DFT results

GGA-PBEsol gives alpha-B (ε_[11-20] = +0.75%, uniaxial) a computed smallest direct gap of 1.738 eV. In experiments on B (amorphous), the smallest direct gap is 2.08 eV (298 K, onset of direct absorption, tentative assignment, 0.37 um film, optical absorption).

MS2 predicts that LiYRhSb [F-43m] has a computed smallest direct gap of 1.153 eV.

MGGAC predicts that Al5As4Sb [R3m] has a computed smallest direct gap of 2.123 eV.

r²SCAN gives MgZn4Se4Te [Imm2] a computed smallest direct gap of 1.703 eV.

HSE gives ScGaN2 [R-3m] (uniaxially strained by +2.4% along [11-20], zero transverse strain) a computed smallest direct gap of 3.868 eV.

HSE12s predicts that SrAg2Se2 [I4/mmm] has a computed smallest direct gap of 1.383 eV and a median energy of the optical transitions of 4.811 eV.

DFT-LDA gives rutile GeO2 [P42/mnm] (+2% biaxial strain in the (110) plane, other dimensions held) a computed smallest direct gap of 0.715 eV. Measurements on unstrained GeO2 (rutile, P42/mnm) find an optical gap of 5.35 eV (direct-allowed transition).

HSE gives MgZnO2 [P-4m2] (pressure: 4.5 GPa) a computed smallest direct gap of 3.670 eV. Experimentally, MgZnO2 (alloy, P63mc) has a band gap of 4.5 eV (film).

HSE06+D3(BJ) predicts that Sn2ZrSe6 [R-3] ((0001)-plane biaxial strain: -2.4%) has a computed smallest direct gap of 1.242 eV, an energy relative to the unstrained cell of 11.80 meV/atom and a mean in-plane stress, positive in tension of -3.319 GPa.

GW (G0W0@r2SCAN) predicts that YScAl2N4 [P2/m] (+3.6% equibiaxial strain in (001), other strain components zero) (remark: doubtful: the result may have an error that comes from the set-up or the analysis) has a computed smallest direct gap of 1.942 eV.

GGA-PBEsol predicts that YLuInF7 [Amm2] (with the lattice vectors of LuScInF7) has a computed smallest direct gap of 4.277 eV.

r²SCAN gives CsBe4P2As [P4/mmm] a computed smallest direct gap of 1.311 eV.

GW (G0W0@r2SCAN) predicts that Ca4Cd2SbAsBi2 [Cm] (with the lattice vectors of Ca4Zn2SbAsBi2) has a computed smallest direct gap of 1.093 eV.

SOGGA11-X gives CdAlAsS [R3m] (on the lattice of CdGaAsS) a computed smallest direct gap of 3.828 eV.

M08-SO predicts that Hf2ZrSnSe8 [P3m1] (+3.6% shear deformation between [11-20] and [0001]) has a computed smallest direct gap of 3.653 eV.

HSE predicts that MgCdTe2 [R3m] has a computed smallest direct gap of 2.154 eV.

GW (G0W0@r2SCAN) predicts that Ca2CdO3 [P-3m1] (with the lattice vectors of Ca2MgO3) has a computed smallest direct gap of 5.054 eV.

HSE gives Cd3NCl2I [Pm] a computed smallest direct gap of 1.962 eV.

DD-RSH-CAM predicts that CsTaO3 [R-3] has a computed smallest direct gap of 7.528 eV.

r2SCAN0 gives InGa3P4 [Amm2] a computed smallest direct gap of 2.934 eV.

OFR2 gives SnPtS2Se2 [P-3m1] ((0001)-plane biaxial strain: -2%) a computed smallest direct gap of 1.522 eV.

evGW@r2SCAN predicts that In5P3AsSb [Cm] ((001)-plane biaxial strain: +0.75%) has a computed smallest direct gap of 0.646 eV.

DFT-LDA predicts that Cs6OPo2 [P-3m1] has a computed smallest direct gap of 1.263 eV.

GGA-PBEsol gives Li2BaCaAs2 [P-3m1] a computed smallest direct gap of 0.831 eV.